Task: estimate the rVV10 result for CoPt2NiAl4 (Pmmm).
Answer: magnetic moment 0.1 μB/atom

Task: estimate the DFT-LDA result for HfTiCu3 (P4mm) (1/1 SL).
Answer: magnetic moment 0.0 μB/atom

Task: estimate the TASK result for Dy2VAsO8 (I-4m2) (1 + 1 superlattice).
Answer: magnetic moment 0.8 μB/atom

Q: What does LDA (VWN) give for a sheet of CrSCl?
A: The magnetic moment is 1.0 μB/atom.

Q: What does GGA-PBEsol give for FePdNi4 (P-3m1) (2/2 SL) (remark: doubtful)?
A: The magnetic moment is 0.9 μB/atom.

Q: What does DFT-LDA give for LaFeO3 (Pm-3m)?
A: The magnetic moment is 0.5 μB/atom.
Experiment gives LaFeO3 (orthorhombic perovskite, Pnma) a saturation moment per atom of 0.0088 μB (single crystal, in a saturating field, weak ferromagnetic moment of canted antiferromagnet).

Task: estimate the DFT-LDA result for AgNi (Cmmm).
Answer: magnetic moment 0.2 μB/atom

Q: What does r²SCAN give for Ni2Au (P-3m1)?
A: The magnetic moment is 0.5 μB/atom.

Task: estimate the r²SCAN result for Mn2CoNi (Cmmm).
Answer: magnetic moment 2.1 μB/atom

Q: What does GGA-PBEsol give for CaCe3Se2S2 (Cmmm) (1/1 SL)?
A: The magnetic moment is 0.3 μB/atom.

Task: estimate the GGA-PBEsol result for LaCmBr3Cl3 (P-6) (1/1 SL).
Answer: magnetic moment 0.9 μB/atom

Task: estimate the WC result for Fe3Co3Pt2 (P21/m) (2/2 SL).
Answer: magnetic moment 1.7 μB/atom

Task: estimate the GGA-PBEsol result for Co4PdPtNi6 (P3m1) (1/1 SL).
Answer: magnetic moment 0.9 μB/atom

Task: estimate the DFT-LDA result for CoNiCuSn (Amm2) (1/1 SL).
Answer: magnetic moment 0.0 μB/atom

Task: estimate the TM result for ordered CeAuSi0.5Ge0.5 (P3m1) (1/1 SL).
Answer: magnetic moment 0.3 μB/atom

Task: estimate the GGA-PBEsol result for MnOF2 (P4/mmm).
Answer: magnetic moment 0.7 μB/atom

Q: What does HSE give for UCuP2 (P4/nmm)?
A: The magnetic moment is 0.5 μB/atom.
Experimentally, UCuP2 (I4/mmm) has a saturation moment per atom of 0.245 μB (single crystal, magnetisation).

Task: estimate the GGA-PBEsol result for AlCo2 (Fd-3m).
Answer: magnetic moment 0.8 μB/atom

Q: What does BEEF-vdW give for ordered Sc2MnFeSi1.5Ge0.5 (Pm) (2/2 SL)?
A: The magnetic moment is 0.6 μB/atom.

Task: estimate the HSE result for EuHCl (P4/nmm).
Answer: magnetic moment 2.3 μB/atom

Q: What does TM give for Co2NiAl (Fm-3m)?
A: The magnetic moment is 0.7 μB/atom.

Q: What does TM give for NbCu2 (Fd-3m) (remark: doubtful: a missing or small moment may come from starting with too little spin, or none)?
A: The magnetic moment is 0.0 μB/atom.

Q: What does LDA+SOC give for CsMnBr3 (P63/mmc) (remark: not the ground state)?
A: The magnetic moment is 1.0 μB/atom.

Q: What does PBEsol+SOC give for A-type Gd2O3?
A: The magnetic moment is 2.8 μB/atom.

Q: What does WC give for CrTi2HfC2N2 (Cm) (2/2 SL)?
A: The magnetic moment is 0.2 μB/atom.

Task: estimate the HSE result for ordered NdIn0.5Al0.5 (P4/mmm) (remark: doubtful: the cell isn't fully relaxed).
Answer: magnetic moment 1.6 μB/atom

Task: estimate the PBEsol+SOC result for UPS (P4/nmm) (remark: doubtful).
Answer: magnetic moment 0.4 μB/atom
In the lab, it shows a saturation moment per atom of 0.3433 μB (single crystal, 20 K, vibrating-sample magnetometry).

Q: What does GGA-PBEsol give for Ti2Cu3 (I4/mmm)?
A: The magnetic moment is 0.2 μB/atom.

Task: estimate the r²SCAN result for Ni3Li (Pm-3m).
Answer: magnetic moment 0.4 μB/atom

Q: What does r²SCAN give for Eu4As2O (I4/mmm)?
A: The magnetic moment is 4.0 μB/atom.

Q: What does WC give for Li2MnBr2Cl2 (Pmm2) (2 + 2 superlattice)?
A: The magnetic moment is 0.7 μB/atom.

Q: What does GAM give for Ti3Mn3O (P31m) (1 + 1 superlattice)?
A: The magnetic moment is 1.2 μB/atom.